At the PBEsol level, TiRh<sub>4</sub>Zn<sub>2</sub>Ge [I4mm] shows a volume per atom of 13.5 A^3/atom. At the HSE06+D3 level, C<sub>6</sub>F<sub>15</sub>P [R-3] (at 6 GPa) shows a volume per atom of 10.2 A^3/atom. Experimentally, C6F15P (R-3) at ambient pressure has a volume of 12.85 Å³/atom (100 K, diffraction). At the r²SCAN level, Pb<sub>2</sub>Sc<sub>2</sub>O<sub>5</sub> [P4/mmm] (on the lattice of Ba2Sc2O5) shows a hole effective mass m<sub>h</sub>* harmonically averaged over directions of 0.779 m0. According to SOGGA, Ca<sub>2</sub>Rh<sub>3</sub>Zn [R-3m] has an E<sub>form</sub> of -0.37 eV/atom. At the MACE-MPA-0 (machine-learned potential) level, NaMnPO<sub>5</sub> [P-1] shows a volume per atom of 11.0 A^3/atom. At the SevenNet-0 (machine-learned potential) level, Ag<sub>3</sub>POSe<sub>3</sub> [Cm] (remark: without LO-TO splitting) shows a highest optical phonon frequency at Γ of 945 cm⁻¹. At the r²SCAN level, Pb<sub>2</sub>SnZnTe<sub>4</sub> [Pm] shows a photon energy at which the absorption coefficient reaches 10 μm⁻¹ of 1.911 eV, an optical reflectance for 589 nm light of 42.68 %, an optical constant n at 589 nm of 4.537, an extinction coefficient at 589 nm of 1.000, an optical constant n at 193 nm of 1.185 and an extinction coefficient at 193 nm of 1.791. At the HSE06 level, Tl<sub>2</sub>MgH<sub>4</sub> [I4/mmm] (remark: doubtful) shows a calculated E<sub>gap</sub> of 0.36 eV. According to r2SCAN+D3(BJ), Mo<sub>3</sub>S<sub>4</sub>Se<sub>2</sub> [Cm] (+3% biaxial strain in the (001) plane, other dimensions held) has an effective mass of electrons of 0.63 m0. According to r2SCAN+rVV10, PdAuSn<sub>2</sub> [P-3m1] (at 2 GPa) has a density of electronic states g(E) within roughly 0.2 eV on either side of the Fermi level of 0.312 states/eV per atom and an average band velocity magnitude at E<sub>F</sub> of 10.46 10⁵ m/s. According to LDA, Sc<sub>4</sub>AsSe<sub>4</sub> [C2/m] (on the lattice of Sc4AsTe4) has a density of electronic states g(E) within roughly 0.2 eV on either side of the Fermi level of 0.358 states/eV per atom. At the RS-DDH level, C<sub>18</sub>H<sub>19</sub>Cl<sub>2</sub>FeN<sub>6</sub>O<sub>3</sub>S<sub>2</sub> [Cc] shows a calculated E<sub>gap</sub> of 2.46 eV. At the PBEsol+DMFT level, MnFeCo<sub>4</sub>Ga<sub>2</sub> [R-3m] (R-3m order with 100% unlike pairs) shows a maximum long-time d-shell magnetic moment in the paramagnetic phase of 3.377 μB and a largest instantaneous d-shell moment m<sub>inst</sub> of 3.573 μB. At the r²SCAN level, Cs<sub>2</sub>CrBr<sub>6</sub> [Fm-3m] (+1% uniaxial strain along [110]) shows a volume per atom of 34.4 A^3/atom. According to PBEsol, ZrMn<sub>6</sub>AlIn<sub>3</sub>Sn<sub>2</sub> [P-6m2] (spins ferromagnetic) has a unit cell dimension a of 5.264 angstrom, a c of 8.791 angstrom, a ρ of 8.104 g cm⁻³ and an average nearest-neighbour interatomic distance of 2.650 angstrom. According to PBEsol, Zr4PdNi [I422] has an E<sub>form</sub> of -0.41 eV/atom. At the HSE12 level, XeC2O4F2 [C2/m] shows a calculated E<sub>gap</sub> of 5.37 eV. At the HSE06 level, Sc5GaN6 [C2/m] (+1% biaxial strain in the (001) plane) shows a volume per atom of 11.3 A^3/atom. According to HSE06+D3, CI<sub>3</sub>F [Pnma] (at 6 GPa) has a calculated smallest valence-to-conduction band gap at the same k-point of 2.668 eV. According to r2SCAN+D3(BJ), C<sub>5</sub>H<sub>4</sub>N<sub>2</sub>O<sub>3</sub>S<sub>2</sub> [P-1] has an effective mass of electrons of 2.33 m0. At the PBEsol level, Mg<sub>2</sub>ZrSnO<sub>6</sub> [R3] shows a K<sub>0</sub> of 163 GPa. According to r²SCAN, Nb<sub>5</sub>B<sub>6</sub> [Cmmm] (+1% uniaxial strain along [010]) has a density of electronic states g(E) within roughly 0.4 eV on either side of the Fermi level of 0.280 states/eV per atom, an E<sub>strain</sub> of 1.607 meV/atom and a σ (uniaxial, tension positive) of 4.773 GPa. At the HSE06 level, purple plague (AuAl<sub>2</sub>) [Fm-3m] (-1% biaxial strain in the (111) plane) shows a calculated E<sub>gap</sub> of 0.00 eV. In the lab, unstrained AuAl2 (Fm-3m) shows a band gap of 0 eV (a metal, no gap). At the evGW0@r2SCAN level, CaGe3Te4 [Pm] shows a calculated E<sub>gap</sub> of 0.73 eV. At the PBEsol level, cubic TiS2 [Fd-3m] (-1% biaxial strain in the (110) plane) shows a volume per atom of 18.2 A^3/atom. Experimentally, unstrained TiS2 (C2/m) has a volume of 39.12 Å³/atom (diffraction). According to r²SCAN, NiCu<sub>3</sub>Al [I4mm] has a unit cell dimension a of 2.944 angstrom, a c of 13.53 angstrom, a ρ of 7.827 g cm⁻³, an average nearest-neighbour interatomic distance of 2.468 angstrom, a min. Cu–1NN distance of 2.456 angstrom and a longest Cu bond length in the first coordination shell of 2.944 angstrom. According to vdW-DF-cx, CuRuAl<sub>2</sub> [P4/mmm] has a density of electronic states g(E) within roughly 0.4 eV on either side of the Fermi level of 0.436 states/eV per atom. According to r²SCAN, GaBiO<sub>2</sub> [C2/m] has a density of electronic states g(E) within roughly 0.4 eV on either side of the Fermi level of 0.113 states/eV per atom. According to rigid-ion Morse (force field), willemite-type zinc orthogermanate (-3% uniaxial strain along [0001], other dimensions held) has an E<sub>strain</sub> of 8.337 meV/atom and a σ (uniaxial, tension positive) of -6.841 GPa. At the PBEsol level, merenskyite (palladium ditelluride) (+1.5% shear strain between [0001] and [1-100]) shows a density of electronic states g(E) within roughly 0.2 eV on either side of the Fermi level of 0.494 states/eV per atom, an average band velocity magnitude at E<sub>F</sub> of 6.366 10⁵ m/s, an E<sub>strain</sub> of 0.316 meV/atom and a shear stress of 0.357 GPa. At the MACE-MPA-0 (machine-learned potential) level, AgCu2AsSO3 [Cm] (remark: without LO-TO splitting) shows a highest optical phonon frequency at Γ of 631 cm⁻¹. At the r²SCAN level, Na<sub>8</sub>Mo<sub>2</sub>N<sub>4</sub>SO<sub>3</sub> [P1] (at 5 GPa) (remark: doubtful) shows a hole effective mass m<sub>h</sub>* harmonically averaged over directions of 5.520 m0.